Gd2FeCoI (No. 194) / DFT (r2SCAN) / volume 24.7 Å3/atom
MnRh4Ga3 (Im-3m) / DFT (PBE) / volume 13.9 Å3/atom
CsPbCl3 (C2/c) / r2SCAN+rVV10 / volume 35.7 Å3/atom; vs expt.: CsPbCl3 (Pm-3m): volume 35.22 Å³/atom (diffraction)
SrTc2O8 (No. 164) / DFT (PBE) / volume 22.7 Å3/atom
BiTaO4 (Pnc2) / r2SCANh / volume 13.6 Å3/atom; vs expt.: BiTaO4 (Pnna): volume 13.72 Å³/atom (diffraction)
Mn2O3 (dimanganese trioxide) (No. 87) / DFT (r2SCAN) / volume 12.2 Å3/atom; vs expt.: Mn2O3 (Ia-3): volume 10.45 Å³/atom (diffraction)
TiTa2AsN (No. 63) / DFT (PBE) / volume 14.2 Å3/atom
LaRhAsO (No. 129) / DFT (PBEsol) / volume 17.6 Å3/atom